Calculated properties

| Formula | Space group | System | Functional | Remark | Result | observed |
|---|---|---|---|---|---|---|
| Td-tungsten ditelluride | - | - | PBE+D3(BJ) | - | atomic volume 24.5 Å3/atom | - |
| sodium hydride (NaH) | I4/mmm | neutral Na vacancy, (001)-oriented, in-plane biaxial strain of +1%, supercell size 32 atoms | DFT-PBE | - | calculated largest gap near E_F 3.608 eV; calculated gap between the highest occupied and lowest unoccupied levels 0.000 eV | - |
| strontium cerate (SrCeO₃) | P3m1 | (112̄0)-oriented surface, slab thickness = 3.9 Å | DFT-PBE | - | ionisation energy 4.48 eV | - |
| LiMg2Ga | Fm-3m | Ag substituting for Li, 1 in 8 | DFT (LDA) | doubtful: the k-mesh, or the interpolation on it, may be too coarse | average DOS within approximately ±0.4 eV of the Fermi level 0.237 states/eV per atom | - |
| WMoN2 | Imm2 | (100) surface, 5.7 Å film | DFT-PBE | doubtful: it includes the strain energy of another functional's geometry | surface energy γ 1.84 J m⁻² | - |
| Ti6BSi2 | P-62m | neutral B-on-Si antisite, 27-atom cell, from the pure elements | SevenNet-0 (machine-learned potential) | - | defect formation enthalpy ΔH_f 1.32 eV | - |
| HfO2 | Pca21 | (100) surface, 10.5 Å film | DFT (r2SCAN) | - | calculated direct band gap 4.617 eV | bulk HfO2 (monoclinic, P21/c): smallest direct gap = 5.61 eV (powder, 300 K, diffuse reflectance) |
| silicon carbide (SiC) | C2/m | (100)-oriented surface, slab thickness = 14.9 Å | DFT (LDA) | - | EA 3.84 eV | SiC (6H, P63mc): electron affinity = 3.3 eV |